Crystal	Symmetry	Theory	Remark	Result	expt.
Cl4 F2 Rb3 Ti1	I4/mmm, no. 139	r²SCAN+U+rVV10	-	volume 27 Å³/atom	-
La1 P2 Pd5	Immm, no. 71	r2SCAN meta-GGA	-	volume 17 Å³/atom	-
FeCu2Al4	I4/mmm	r2SCAN meta-GGA	-	elastic constant (C11) 236 GPa; elastic constant (C12) 27.6 GPa; elastic constant (C13) 83.5 GPa; elastic constant (C33) 220 GPa; elastic constant (C44) 90.4 GPa; elastic constant (C66) 46.3 GPa	-
C4 Ca2 La1 Ru1	C2/m, no. 12	r2SCAN meta-GGA	-	mean Bader basin volume (Ca) 13.9 Å³; mean Bader basin volume (La) 21.0 Å³; mean Bader basin volume (Ru) 21.5 Å³; mean Bader basin volume (C) 16.2 Å³	-
scandium orthovanadate	P2_1/c, no. 14	r2SCAN meta-GGA	-	energy above hull 136 meV/atom; cohesive energy 6.35 eV/atom; density 4.11 g/cm³	ScVO4 (I41/amd): density 3600 kg/m³, or 3.6 g/cm³
At1 Br5 Zr2	Amm2, no. 38	r²SCAN+rVV10	-	field gradient Vzz (Zr) -12.5 ×10²¹ V/m²; field gradient's asymmetry (Zr) 0.16; quadrupole coupling size (Zr) 53.1 MHz; highest NQR line (Zr) 15.8 MHz; field gradient Vzz (At) 43.2 ×10²¹ V/m²; field gradient's asymmetry (At) 0.97	-
Cu6 Pt6 Y1	Immm, no. 71	r2SCAN meta-GGA	-	mean Bader charge (Y) 1.89 e; mean Bader charge (Pt) -0.55 e; mean Bader charge (Cu) 0.23 e	-
Ti3Pt2Si3	Cmcm	r2SCAN meta-GGA	-	volume 15 Å³/atom	-
TaMn2	P63/mmc	r2SCAN meta-GGA	-	resistivity times mean free path along worst axis 27.1 ×10⁻¹⁶ Ω m²	-
Ag1 Cu2 Pt1	Cmmm, no. 65	r2SCAN meta-GGA	-	bulk modulus 172 GPa	-
Ca2CeMoO6	P21/c	r²SCAN+U shifted to the HSE06 gap	-	computed onset above band gap 0.38 eV; onset of direct absorption at 10 per μm 1.94 eV; direct absorption at 589 nm 14 per μm; efficiency of an ideal solar cell 0.5 μm thick by direct absorption 21.3 %	-
Fe1 Hf1 Ru1 Sc1	F-43m, no. 216	r2SCAN meta-GGA	-	electrons per atom (filled shells, Ru 4d) 7.5; band centre from the Fermi level (filled shells, Ru 4d) -2.20 eV	-
C7H8S3	P2_12_12_1, no. 19	r²SCAN+rVV10	-	formation energy 0.0 eV/atom	-
C15 CeNi2	-	r2SCAN meta-GGA	-	states at the Fermi level 1.44 per eV per atom	-
Ba1 Sr4 Zn1	P4/mmm, no. 123	r2SCAN meta-GGA	-	reflectance (450 nm) 43 %; reflectance (550 nm) 63 %; reflectance (633 nm) 66 %; reflectance (650 nm) 65 %	-
CrNb2Se6	P-1	r²SCAN+rVV10	-	states at the Fermi level 0.17 per eV per atom	-
Cu5 Ni6 Pd1	Immm, no. 71	r2SCAN meta-GGA	-	net magnetic moment 0.3 μB/atom	-
Ca2 In2 La1 Zn2	R-3m, no. 166	r2SCAN meta-GGA	-	reflectance (450 nm) 44 %; reflectance (550 nm) 51 %; reflectance (633 nm) 57 %; reflectance (650 nm) 58 %	-
B4 Mg1 Mn1	Pbam, no. 55	r²SCAN with spin–orbit coupling	-	magnetic anisotropy constant 0.034 MJ/m³; magnetic anisotropy energy 0.011 meV per magnetic atom	-
Ge1 Mn2 Ni3	R-3m, no. 166	r2SCAN meta-GGA	metallic, and in good metals electrons carry most of the heat	bulk over shear modulus 1.73; longitudinal sound speed 5.87 km/s; transverse sound speed 3.35 km/s; mean sound speed 3.73 km/s; Debye temperature 478 K; minimum lattice thermal conductivity 1.3 W/(m K)	-
Se3 Si1 Tl2	P-1, no. 2	r²SCAN+rVV10	-	elastic constant (C24) -2.2 GPa; elastic constant (C25) -1.8 GPa; elastic constant (C26) -8.6 GPa; elastic constant (C34) 5.4 GPa; elastic constant (C35) 2.4 GPa; elastic constant (C36) 3.5 GPa	-
Al1 Rh5 Zn2	I4/mmm, no. 139	r2SCAN meta-GGA	-	states at the Fermi level 0.66 per eV per atom	-
RbNiCrF6	P312	HSE06 hybrid DFT	-	computed least direct gap 5.75 eV	-
TlCu6O8Br	Fm-3m	r2SCAN meta-GGA	-	volume 12 Å³/atom	-
Sb2 V1 Zr6	P-62m, no. 189	r2SCAN meta-GGA	-	net magnetic moment 0.0 μB/atom	-
K4BeP2	R-3m	r²SCAN+rVV10	-	electron mass (in the ab plane) 0.33 m_e; electron mass (along c) 0.35 m_e	-
potassium vanadium trioxide	Pbcm, no. 57	r2SCAN meta-GGA	-	electron density of states mass 6.1 m_e; effective density of conduction states at 300 K 3.8e+20 per cm³; distance to the next conduction band 0.00 eV; hole mass 4.5 m_e; hole density of states mass 8.3 m_e; effective density of valence states at 300 K 6e+20 per cm³	-
Hg3 Mg5	P6_3/mcm, no. 193	r2SCAN meta-GGA	-	volume 22 Å³/atom	volume 21.90 Å³/atom (diffraction)
Pt2 Si1 Tb1	Pnma, no. 62	r2SCAN meta-GGA	-	volume 18 Å³/atom	-
Ba1 Ga1 Ir1 Zn2	P4/mmm, no. 123	r2SCAN meta-GGA	-	computed band gap 0.0 eV	-
Fe1 Ni4 Rh1	P6/mmm, no. 191	r2SCAN meta-GGA	-	mean Bader charge (Fe) 0.62 e; mean Bader charge (Ni) -0.04 e; mean Bader charge (Rh) -0.47 e	-
Ag1 Au1 Ba4 O6	Cmcm, no. 63	HSE06 hybrid DFT	-	computed least direct gap 3.16 eV; computed band gap with spin-orbit coupling 3.09 eV; computed least direct gap with spin-orbit coupling 3.17 eV	-